Simulation summary

| Compound | Symmetry | System | Functional | Result | experiment |
|---|---|---|---|---|---|
| orthorhombic MgLa3N | #47 | (010) in-plane biaxial strain of -3% | PET-OMat-S (machine-learned potential) | strain energy 11.83 meV/atom; average in-plane stress (σ_xx + σ_yy)/2 (tensile > 0) -2.242 GPa | - |
| monoclinic ordered GaTe0.25Se0.75 | #8 | +0.8% uniaxial strain parallel to [010] | SCAN | theoretical electronic band gap 0.97 eV | - |
| orthorhombic TaMoIrRh | #47 | lattice parameters set to WMoIrRh values | DFT (r2SCAN) | mean density of states in a window of roughly ±0.2 eV centred on E_F 0.732 states/eV per atom; G_Hill 144.2 GPa; VRH Young's modulus 378.2 GPa; Poisson's ratio (Voigt–Reuss–Hill average) 0.311; polycrystalline longitudinal elastic wave velocity v_l 5.704 km/s; transverse sound velocity v_t of the polycrystalline aggregate 2.987 km/s | - |
| rhombohedral LiAg2PCl6 | #146 | (0001) in-plane biaxial strain of -1% | rev-vdW-DF2 | average volume per atom 31.9 Å³ per atom | - |
| NaLiHgTe2 | I-4m2 | - | hybrid DFT (HSE06) | theoretical minimum direct band gap 1.033 eV | - |
| rhombohedral PbSn4S5 | #166 | ε = +2.4% along [0001], all other strain components zero | DFT (PBEsol) | average nearest-neighbour interatomic distance 2.901 Å; minimum distance from Sn to its nearest neighbors 2.890 Å; maximum distance from Sn to its first-shell neighbors 2.901 Å | - |
| monoclinic H2V2O5 | #12 | (001) in-plane biaxial strain of +2.4% | DFT (r2SCAN) | magnetization M 0.22 μB per atom | - |
| orthorhombic Cs2Te3 | #36 | +1% uniaxial strain parallel to [100] | HSE06@PBE | theoretical minimum direct band gap 1.143 eV | - |
| hexagonal OsO2F4 | #169 | (0001) in-plane biaxial strain of +1.5% | DD-RSH-CAM | theoretical minimum direct band gap 6.162 eV | - |
| As3SeS2Cl3 | P1 | P1 order with 40% unlike pairs | rVV10 | D_calc 3.670 g/cm3; average nearest-neighbour interatomic distance 2.508 Å; a-axis lattice constant 6.549 Å; b 6.578 Å; c 12.05 Å | - |
| orthorhombic Na8AgAuBr6 | #71 | - | PET-OMAD-S (machine-learned potential) | E_form -1.16 eV/atom | - |
| tetragonal Y2RuZnC | #123 | - | hybrid DFT (HSE06) | lowest zone-center optical phonon frequency (negative if imaginary) 48.84 cm-1 | - |
| cubic Y2AuMg | #225 | (111) in-plane biaxial strain of -1% | mBEEF | mean density of states in a window of roughly ±0.2 eV centred on E_F 0.701 states/eV per atom; mean Fermi speed 4.053 10⁵ m/s; strain energy 1.986 meV/atom; average in-plane stress (σ_xx + σ_yy)/2 (tensile > 0) -1.275 GPa | - |
| Al2SeSCl2 | Pm | -1.2% uniaxial strain along [010] | TASK | m_h* (harmonic average over directions) 0.825 m_e; median energy of optical excitations 9.667 eV | - |
| Cd6S2Se3Te | Pm | -0.8% uniaxial strain along [001] | GLLB-SC | m_h* (harmonic average over directions) 0.312 m_e | - |
| ferroelectric lithium tantalate | - | +2.25% shear, axes [0001] and [11-20] | hybrid DFT (HSE06) | theoretical minimum direct band gap 5.319 eV; strain energy 1.653 meV/atom; shearing stress (τ) 2.244 GPa | unstrained LiTaO3 (R3c): smallest direct gap = 4.9 eV (298 K) |
| triclinic InPS3Se | #1 | - | hybrid DFT (HSE06) | Debye temperature derived from elastic moduli 211.2 K | - |
| α-calcium fluoride | - | - | DFT (PBEsol) | m_h* (harmonic average over directions) 2.037 m_e | - |
| AlBrI2 | P-1 | at 4 GPa | rev-vdW-DF2 | average volume per atom 30.9 Å³ per atom | - |
| CrAl | Fd-3m | -1.5% biaxial strain in the (110) plane | DFT (r2SCAN) | magnetization M 0.00 μB per atom | - |
| NaLi2MoO4 | P-421m | - | PBEsol+DMFT | theoretical electronic band gap 0.00 eV | - |
| tetragonal Mg2VPt5B2 | #127 | - | DFT (PBE) | average volume per atom 14.0 Å³ per atom | - |
| platinum | - | - | DFT (PBEsol) | c44 74.84 GPa; Poisson's ratio (Voigt–Reuss–Hill average) 0.396; polycrystalline longitudinal elastic wave velocity v_l 4.172 km/s; transverse sound velocity v_t of the polycrystalline aggregate 1.735 km/s; Debye temperature derived from elastic moduli 236.7 K | C44 = 76.5 GPa (fcc), Poisson's ratio = 0.39 (298 K), longitudinal speed of sound = 4.08 km/s (ultrasonic), transverse speed of sound = 1.67 km/s (298 K), Debye temperature = 225 K |
| monoclinic Ga2Al6P6BiSb | #8 | pressure: 0.5 GPa | DFT (r2SCAN) | maximum distance from P to its first-shell neighbors 2.416 Å; volume strain ε_V -0.649 % | - |